Simulation summary

compound & space group & method & volume [Å³ per atom] & experiment \\
\hline
NaLiSnBr₄ & Imma, orthorhombic & r²SCAN+rVV10 & 29.4 & - \\
RbPbBiBr₆ & P3̄1c, trigonal & r²SCAN+rVV10 & 39.4 & - \\
Ca₂AgAl & P2₁/m, monoclinic & r2SCAN meta-GGA & 27.9 & - \\
RbTl₄F₅ & I4/m, tetragonal & r2SCAN meta-GGA & 21.8 & - \\
Y5Ir4In & P4/mmm & r2SCAN meta-GGA & 21.4 & - \\
Ba₄AgGe & C2/c, monoclinic & r2SCAN meta-GGA & 43.6 & - \\
hexagonal Mg2Ni & P6222 & r2SCAN meta-GGA & 16.7 & volume 17.25 Å³/atom (diffraction) \\
MgTi₅ & Cm, monoclinic & r2SCAN meta-GGA & 18.0 & - \\
BaSe₃ & Pc, monoclinic & r²SCAN+rVV10 & 31.6 & BaSe3 (P-421m): volume 28.15 Å³/atom (diffraction) \\
BiCrO₃ & P2₁/c, monoclinic & r²SCAN+U & 12.5 & BiCrO3 (C2/c): volume 11.78 Å³/atom (7 K, diffraction) \\
C₁₂H₁₂NaO₁₂Yb & C222₁, orthorhombic & r²SCAN+rVV10 & 9.9 & - \\
Ta₂NbRh₉ & P4/mmm, tetragonal & r2SCAN meta-GGA & 14.4 & - \\
La₂CuAgAs₂O₂ & P4̄m2, tetragonal & r2SCAN meta-GGA & 18.9 & - \\
Sr₂Pd₆SiP & R3̄m, rhombohedral & r2SCAN meta-GGA & 19.7 & - \\
Ba₂SrCu₃O₆ & P4/mmm, tetragonal & r²SCAN+U & 15.4 & - \\
Co₃Pt₇ & C2/m, monoclinic & r2SCAN meta-GGA & 14.2 & - \\